First-principles data

We ran HSE06 on Cs2RbCrO4 (space group C2) and found that its calculated smallest direct gap is 2.45 eV.
When Rb2Hg2PdI4 (space group I4/mmm) is calculated with HSE06, the calculated smallest direct gap is 0.57 eV, the calculated E<sub>g</sub> (with SOC) is 0.33 eV and the calculated lowest direct energy gap with spin–orbit effects is 0.59 eV.
When MnScN2 (space group C2/m) is calculated with r2SCAN, the calculated smallest direct gap is 0.54 eV.
When RuSiP<sub>3</sub>O<sub>11</sub> (space group R-3c) is calculated with HSE06, the calculated smallest direct gap is 2.54 eV.
We ran r2SCAN+rVV10 on K<sub>2</sub>Pd<sub>3</sub>ThS<sub>6</sub> (space group Fmmm) and found that its calculated smallest direct gap is 1.35 eV and its calculated E<sub>g</sub> (with SOC) is 1.28 eV.
When Mg<sub>2</sub>TeSe (space group R3m) is calculated with GW (G0W0 from r2SCAN), the calculated smallest direct gap is 3.54 eV, the quasiparticle residue at the top of the valence band is 0.79, the quasiparticle weight at the conduction band minimum is 0.82, the calculated E<sub>g</sub> (with SOC) is 3.28 eV and the calculated lowest direct energy gap with spin–orbit effects is 3.28 eV.
When KLiMnI<sub>4</sub> (space group I-4) is calculated with r2SCAN+U+rVV10, the calculated smallest direct gap is 3.45 eV and the calculated E<sub>g</sub> (with SOC) is 3.27 eV.
We ran HSE06 on LuUO4 (space group R-3m) and found that its calculated smallest direct gap is 2.84 eV.
When K<sub>2</sub>TaO<sub>3</sub>F (space group I4mm) is calculated with HSE06, the calculated smallest direct gap is 4.72 eV, the calculated E<sub>g</sub> (with SOC) is 3.84 eV and the calculated lowest direct energy gap with spin–orbit effects is 4.62 eV.
When CsMgNpF<sub>6</sub> (space group Imma) is calculated with r2SCAN+U, the calculated smallest direct gap is 2.87 eV and the calculated E<sub>g</sub> (with SOC) is 2.67 eV.
We ran HSE06 on Nb<sub>2</sub>Rh<sub>2</sub>GaSb (space group I-42d) and found that its calculated smallest direct gap is 0.90 eV, its calculated E<sub>g</sub> (with SOC) is 0.90 eV and its calculated lowest direct energy gap with spin–orbit effects is 0.90 eV.
We ran HSE06 on K<sub>2</sub>Al<sub>2</sub>O(PO<sub>4</sub>)<sub>2</sub> (space group P-1) and found that its calculated smallest direct gap is 6.89 eV and its calculated E<sub>g</sub> (with SOC) is 6.65 eV.
We ran HSE06 on orthorhombic Sc<sub>2</sub>W<sub>3</sub>O<sub>12</sub> and found that its calculated smallest direct gap is 5.86 eV, its calculated E<sub>g</sub> (with SOC) is 5.76 eV and its calculated lowest direct energy gap with spin–orbit effects is 5.85 eV.
We ran r2SCAN+rVV10 on Cs<sub>2</sub>NaYAt<sub>6</sub> (space group Fm-3m) and found that its calculated smallest direct gap is 3.12 eV, its calculated E<sub>g</sub> (with SOC) is 2.52 eV and its calculated lowest direct energy gap with spin–orbit effects is 2.52 eV.
We ran HSE06 on RbTcF<sub>5</sub> (space group C2/c) and found that its calculated smallest direct gap is 3.46 eV.
We ran HSE06 on AuGaTe2 (space group Pna21) and found that its calculated smallest direct gap is 0.46 eV, its calculated E<sub>g</sub> (with SOC) is 0.25 eV and its calculated lowest direct energy gap with spin–orbit effects is 0.25 eV.
We ran HSE06 on Na<sub>2</sub>Pb<sub>3</sub>NpS<sub>6</sub> (space group C2/m) and found that its calculated smallest direct gap is 2.25 eV.
Experiment gives LiGaS2 (Pna21) a band gap of 4.15 eV and a band gap of 4.15 eV (orthorhombic Pna21, single crystal, optical absorption). We ran HSE06 on LiGaS2 (space group Pna21) and found that its calculated smallest direct gap is 4.25 eV and its calculated E<sub>g</sub> (with SOC) is 4.23 eV.
When Sr<sub>3</sub>Co<sub>2</sub>O<sub>4</sub>Cl<sub>2</sub> (space group I4/mmm) is calculated with HSE06, the calculated smallest direct gap is 3.31 eV.
When Rb<sub>2</sub>BaSrBr<sub>6</sub> (space group P2<sub>1</sub>/c) is calculated with HSE06, the calculated smallest direct gap is 5.77 eV, the calculated E<sub>g</sub> (with SOC) is 5.61 eV and the calculated lowest direct energy gap with spin–orbit effects is 5.61 eV.
We ran r2SCAN+rVV10 on InGaSnF<sub>6</sub> (space group P3m1) and found that its calculated smallest direct gap is 3.35 eV and its calculated E<sub>g</sub> (with SOC) is 3.16 eV.
Experiment gives TeO2 (Pbca) an optical gap of 3.7 eV (optical absorption). We ran GW (G0W0 from r2SCAN) on tellurite (TeO<sub>2</sub>) and found that its calculated smallest direct gap is 4.42 eV, its quasiparticle residue at the top of the valence band is 0.78, its quasiparticle weight at the conduction band minimum is 0.82, its calculated E<sub>g</sub> (with SOC) is 4.34 eV and its calculated lowest direct energy gap with spin–orbit effects is 4.37 eV.
We ran HSE06 on TmCuS<sub>2</sub> (space group Pnma) (remark: 4f levels left out) and found that its calculated smallest direct gap is 2.76 eV.
We ran HSE06 on AgAuF5 (space group P-1) and found that its calculated smallest direct gap is 2.51 eV.